Computed values

GLLB-SC predicts that CCl4 (Fdd2) has a hole effective mass m$_{h}$* harmonically averaged over directions of 4.353 mₑ.
r²SCAN predicts that Au$_{2}$AgK$_{2}$FrAs$_{2}$ (C2/m) has a mass density of 6.711 g cm⁻³, a mean nearest-neighbour distance of 2.926 Å, a unit cell dimension a of 10.55 Å, a lattice parameter b of 6.333 Å, a unit-cell parameter c of 7.818 Å and an angle between the a and c axes of the conventional cell of 115.5 °.
rMS-RPBEl predicts that CrPbCs$_{2}$Cl$_{6}$ (Fm$\bar{3}$m) (non-spin-polarized) has a density of states within about 0.4 eV of the Fermi energy of 0.825 states/eV per atom.
r²SCAN predicts that Al$_{3}$CrHg$_{2}$O$_{8}$ (R$\bar{3}$m) has an enthalpy of formation of -2.28 eV/atom.
r²SCAN predicts that CoMgPI (Pmm2) has a density of states within about 0.2 eV of the Fermi energy of 0.266 states/eV per atom, a mean magnitude of the group velocity on the Fermi surface of 4.073 10⁵ m/s, a spin polarisation of the electronic states near the Fermi level of -50.86 % and a maximum site-projected spin moment of 2.101 μ_B.
WC gives CdSrRb$_{2}$As$_{2}$ (P$\bar{4}$m2) (remark: doubtful: it includes the strain energy of another functional's geometry) an enthalpy of formation of -0.61 eV/atom.
rev-vdW-DF2 predicts that CO2 (P42/mnm) (at 2 GPa) has a volume of 12.3 Å³ per atom. As measured, CO2 (Pa-3) at ambient pressure has a volume of 14.82 Å³/atom (150 K, diffraction).
r²SCAN predicts that Ag2AuCu5 (Amm2) (at 10 GPa) has a density of states within about 0.2 eV of the Fermi energy of 0.261 states/eV per atom.
DFT-LDA predicts that LaScAl2O6 (P4/mmm) (+2.25% shear strain between [100] and [001]) has a theoretical bandgap energy of 1.88 eV.
r²SCAN predicts that AlMgCuSe$_{3}$ (Cm) (keeping the CuCdAlSe$_{3}$ lattice) has a theoretical bandgap energy of 1.04 eV.
r2SCAN+D3(BJ) predicts that C14H10Al2Cl4O4 (P-1) has a softest optical mode frequency at q = 0 (negative if unstable) of 38.99 1/cm.
PET-OMat-S (machine-learned potential) predicts that In$_{4}$CuAg (C2/m) has an enthalpy of formation of 0.03 eV/atom.